| Formula | Space group | System | Functional | Remark | Result | lab value |
|---|---|---|---|---|---|---|
| InTaCSn | P3m1, no. 156 | pressurized to 0.5 GPa | DFT (PBE) | - | volume 20.4 Å³/atom | - |
| NiCo2Ir | P3m1, no. 156 | uniaxially strained by +1% along [1-100], zero transverse strain | PET-OMat-S (machine-learned potential) | - | energy relative to the unstrained cell 1.423 meV/atom; uniaxial stress, positive in tension 3.715 GPa | - |
| Zr2W2S3Se5 | P3m1, no. 156 | - | vdW-DF-cx | - | density of states within about 0.4 eV of the Fermi level 0.203 states/eV per atom | - |
| Li2Br3 | R-3c, no. 167 | - | SevenNet-l3i5 (machine-learned potential) | doubtful: it relaxed to a cell whose proportions differ from the given one's by over 8% | formation energy -1.19 eV/atom | - |
| Al2AsSb | P-4m2 | -1% biaxial strain in the (001) plane | DFT (PBE) | - | lowest optical phonon at the zone centre (negative if imaginary) 77.05 cm⁻¹ | - |
| Al6P4SbAs | Pm, no. 6 | - | DFT (PBEsol) | - | volume 22.2 Å³/atom | - |
| CoYGe5 | P4/mmm, no. 123 | - | DFT (PBEsol) | - | calculated band gap 0.00 eV | - |
| Ta2O5 | Pmmn | +0.75% biaxial strain in the (010) plane | DFT (PBE) | - | hole mass (harmonic mean over directions) 2.362 m_e; energy relative to the unstrained cell 1.290 meV/atom; mean in-plane stress, positive in tension 2.134 GPa | - |
| LuKS2 | R-3m, no. 166 | -1.5% biaxial strain parallel to (10-10) | r2SCAN meta-GGA | - | volume 24.2 Å³/atom | unstrained LuKS2 (R-3m): volume 24.61 Å³/atom (301 K, diffraction) |
| K6Si2O7 | P21/c, no. 14 | pressurized to 16 GPa | r2SCAN meta-GGA | - | longest distance from K to its first shell of neighbours 2.804 Å; change in volume -19.00 % | - |
| LiCaO2 | P4/mmm, no. 123 | - | DFT (PBEsol) | - | density 2.911 g/cm³; mean distance to the nearest neighbour 2.028 Å; lattice constant a 3.765 Å; lattice constant c 3.180 Å; mean distance from the Li site to its 4 nearest neighbours 1.882 Å | - |
| Co21Zr2C6 | Fm-3m, no. 225 | - | DFT (PBE) | - | formation energy -0.02 eV/atom | - |
| CuK3Cs2O2Te | P-4m2, no. 115 | - | r2SCAN meta-GGA | - | formation energy -1.19 eV/atom | - |
| orthorhombic tridymite (SiO2) | C2221, no. 20 | uniaxial strain ∥ [100]: +1.5% | WC | - | energy relative to the unstrained cell 0.599 meV/atom; uniaxial stress, positive in tension 0.909 GPa | - |
| ZnCdSSe | P3m1, no. 156 | - | HSE06 hybrid DFT | - | calculated smallest direct gap 1.667 eV | Cd0.5Zn0.5S0.5Se0.5 (wurtzite, P63mc): band gap 2.43 eV (film, 300 K, optical transmission) |
| Ti2CS MAX phase | - | pressurized to 4 GPa | DFT-LDA | - | volume 11.6 Å³/atom | Ti2CS (P63/mmc) at ambient pressure: volume 12.49 Å³/atom (diffraction) |
| wurtzite AlN | P63mc, no. 186 | -1.6% biaxial strain parallel to (0001) | GW (G₀W₀@LDA) | - | calculated smallest direct gap 6.414 eV | unstrained AlN (2H, P63mc): band gap 6.2 eV (300 K) |
| HfZr2GeO8 | P-4m2 | at 10 GPa | DFT (PBE) | - | electron effective mass 0.36 m_e | - |
| Cu3MgO4 | P-43m, no. 215 | pressurized to 4 GPa | MS2 | - | magnetic moment 0.37 μB/atom | - |
| antifluorite Mg2Ge | Fm-3m | at 2 GPa | r2SCAN meta-GGA | - | hole mass (harmonic mean over directions) 0.212 m_e; melting point 1515 K | Mg2Ge (Fm-3m) at ambient pressure: hole mass 0.31 m_e; Mg2Ge (cubic, Fm-3m) at ambient pressure: melting point 1115 °C |
| NbTaAl2O8 | Cm, no. 8 | -2% biaxial strain parallel to (010) | DFT (PBE) | - | volume 11.7 Å³/atom | - |
| Ti3Sr2BaO9 | P4/mmm, no. 123 | -0.8% biaxial strain parallel to (001) | HSE03 | - | calculated smallest direct gap 3.201 eV | - |
| BiSbSeTe2 | - | two-dimensional (2D) nanosheet, biaxial strain ε_∥ = +1.5% | DFT (PBEsol) | - | hole mass (harmonic mean over directions) 0.511 m_e; energy relative to the unstrained cell 3.035 meV/atom; mean in-plane stress, positive in tension 1.153 N/m | - |
| AgLiS | F-43m, no. 216 | - | MACE-MPA-0 (machine-learned potential) | - | formation energy -0.68 eV/atom | - |
| WSeTe | - | two-dimensional (2D) nanosheet, uniaxially strained by +0.5% along a shortest lattice vector | HSE06@PBE | - | electron affinity 3.08 eV | - |
| ZnHg2S2Se | P3m1, no. 156 | lattice parameters set to Cd2ZnS2Se values | DFT (PBE) | - | bulk modulus 57 GPa | - |
| BiF3 | Pm-3m, no. 221 | - | DFT (PBEsol) | - | hole mass (harmonic mean over directions) 0.265 m_e; shear modulus (Hill average) 23.80 GPa; Young's modulus (Hill average) 64.08 GPa; elastic constant C11 181.7 GPa; elastic constant C12 13.34 GPa | - |
| HfZr | Pm-3m | - | r2SCAN meta-GGA | - | volume 22.5 Å³/atom | - |
| B2NSb | P-6m2, no. 187 | - | rVV10 | - | density 3.995 g/cm³; mean distance to the nearest neighbour 1.952 Å; lattice constant a 3.381 Å; lattice constant c 6.609 Å; mean distance from the Sb site to its 3 nearest neighbours 1.952 Å | - |
| ordered Mg0.5Zn0.5Cl2 | P-4m2, no. 115 | uniaxial strain ∥ [110]: -2% | rev-vdW-DF2 | - | volume 24.9 Å³/atom | - |
| GaIn2YN4 | Pmm2, no. 25 | - | MACE-MPA-0 (machine-learned potential) | - | volume 12.8 Å³/atom | - |
| NaCuVN2 | P-4m2 | - | PET-OMat-S (machine-learned potential) | - | bulk modulus 78 GPa | - |